First-principles data

When LiZnPO4 in I-4 is calculated with PBEsol, the computed minimum direct band gap is 5.087 eV.
We ran PBEsol on a neutral tungsten vacancy (next to 4 Nb, 2 Ta and 2 W) in tetragonal TaNb2W5 in I4/mmm (32-site supercell, all Δμ = 0 relative to the elemental phases) and found that its ΔE_f is 3.59 eV.
When monoclinic Ca2NbN3(110) surface in C2/c (slab thickness = 10.8 Å) is calculated with r2SCAN, the computed E_g is 1.38 eV.
We ran PBEsol on a neutral Au vacancy (next to 3 Au, 4 Rh and 7 Zn) in Rh2Au3Zn4 in P-3m1 (36-atom cell, from the pure elements) and found that its ΔE_f is 0.76 eV.
When substitutional titanium on the yttrium site in y-Y2Si2O7 (1 in every 8 substituted) is calculated with r2SCAN, the net spin magnetization integrated over the cell is 1 μB and the highest spin moment of any atom is 0.781 μB.
We ran HSE06 on substitutional silver on the tin site in monoclinic SnGeBi2Se5 in Cm (1 in every 4 substituted) and found that its computed HOMO-LUMO gap is 0.000 eV.
We ran r²SCAN+SOC on Ta3MoGa2C2 in P3m1 and found that its electronic DOS in a window of about ±0.2 eV centered on the Fermi energy is 0.408 states/eV per atom.
When orthorhombic TaVB3(001) surface in Cmcm (slab thickness = 7.6 Å) is calculated with r2SCAN, the electronic DOS in a window of about ±0.2 eV centered on the Fermi energy is 0.278 states/eV per atom.
When Ir substituting for Ru in RuSn2 in I4/mcm (1 in 8) is calculated with r2SCAN, the electronic DOS in a window of about ±0.4 eV centered on the Fermi energy is 0.574 states/eV per atom.
We ran HSE06 on hexagonal Ti4SnC2Se in P-6m2 (remark: doubtful: it includes the strain energy of another functional's geometry) and found that its ΔH_f is -1.03 eV/atom.
We ran PBEsol on tetragonal TiPd6Bi in P4/mmm and found that its electronic DOS in a window of about ±0.4 eV centered on the Fermi energy is 0.523 states/eV per atom.
We ran HSE12s on orthorhombic ScRhSi3 in Cmmm and found that its electronic DOS in a window of about ±0.2 eV centered on the Fermi energy is 0.306 states/eV per atom.
We ran r2SCAN on tetragonal SiGe(001) surface in P4122 (slab thickness 6.9 Å, H-passivated) and found that its electron affinity is 3.44 eV.
We ran HSE06+D3(BJ) on monoclinic Zr2TaSe2S3Te in Cm and found that its computed E_g is 0.00 eV.
We ran PBEsol on substitutional phosphorus on the antimony site in rhombohedral Sb2Se2Te in R-3m (1 in every 14 substituted) (remark: doubtful: it includes the strain energy of another functional's geometry) and found that its ΔE_sub is 0.85 eV.
When tetragonal HfVN2 in P4/mmm is calculated with LDA (remark: doubtful: it includes the strain energy of another functional's geometry), the excess enthalpy over a mechanical mixture of Fm-3m HfN and Fm-3m VN is 88.89 meV atom⁻¹.
We ran rev-vdW-DF2 on substitutional manganese on the vanadium site in hexagonal V2Cl3Br3 in P-62m (1 in every 6 substituted) and found that its ΔE_sub is 1.29 eV.
When the (010) surface of VMo3 in Immm (10.9 Å film) is calculated with r2SCAN, the WF is 4.59 eV.
We ran BEEF-vdW on a neutral copper vacancy (site 1 of 4) in monoclinic Cu8In3Sn in Cm (36-site supercell, all Δμ = 0 relative to the elemental phases) (remark: doubtful: it includes the strain energy of another functional's geometry) and found that its ΔE_f is 0.52 eV.
When orthorhombic KInS(001) surface in Cmcm (slab thickness = 12.0 Å) is calculated with r2SCAN, the surface formation energy is 0.22 J m-2.
We ran HISS on hexagonal FeCo7(11-20) surface in P-6m2 (slab thickness = 6.1 Å) and found that its magnetic moment is 2.12 μB/atom.
We ran PBEsol on Lu substituting for V in VPt3 in Pm-3m (1 in 8) and found that its electronic DOS in a window of about ±0.4 eV centered on the Fermi energy is 0.952 states/eV per atom, its spin polarization near E_F is 63.16 % and its highest spin moment of any atom is 1.449 μB.
When substitutional hafnium on the gallium site in β-GaS (1 in every 16 substituted) is calculated with r²SCAN+D3(BJ)-ATM, the net spin magnetization integrated over the cell is 1 μB and the highest spin moment of any atom is 0.267 μB.
When a neutral copper-on-aluminum antisite defect (5-fold site) in tetragonal La2CuZn4Al3 in P-4m2 (supercell size: 30 atoms) is calculated with HSE12, the electronic DOS in a window of about ±0.4 eV centered on the Fermi energy is 0.391 states/eV per atom.
We ran HSE06 on rhombohedral Cd8SeTe7 in R3m and found that its ΔH_f is -0.61 eV/atom.
We ran LDA on substitutional manganese on the chromium site in tetragonal MgCrIn5 in P4/mmm (1 in every 4 substituted) and found that its electronic DOS in a window of about ±0.4 eV centered on the Fermi energy is 0.482 states/eV per atom, its spin polarization near E_F is 4.70 %, its net spin magnetization integrated over the cell is 0.199 μB and its highest spin moment of any atom is 3.286 μB.
We ran r2SCAN on monoclinic Al6PAs5(100) surface in C2 (slab thickness = 6.0 Å) and found that its electron affinity is 4.98 eV.
We ran SevenNet-0 (machine-learned potential) on a neutral aluminum vacancy (site 2 of 2) in orthorhombic InAl3N4 in Amm2 (32-site supercell, all Δμ = 0 relative to the elemental phases) and found that its ΔE_f is 8.45 eV.
We ran LDA on monoclinic InGaS3 in Cc and found that its computed E_g is 1.16 eV. When InGaS3 (P61) is measured, the band gap is 2.73 eV (imaging spectroscopic ellipsometry).
When substitutional barium on the calcium site (next to 8 Ge and 4 Pt) in hexagonal Ca2PtGe3 in P6/mmm (1 in every 8 substituted) is calculated with r2SCAN, the ΔE_sub is 0.44 eV.
We ran rVV10 on Pt4SSe6Te in P1 and found that its electronic DOS in a window of about ±0.4 eV centered on the Fermi energy is 0.313 states/eV per atom.
When tetragonal TiMnSb in P4/nmm is calculated with r²SCAN+rVV10, the electronic DOS in a window of about ±0.2 eV centered on the Fermi energy is 0.459 states/eV per atom.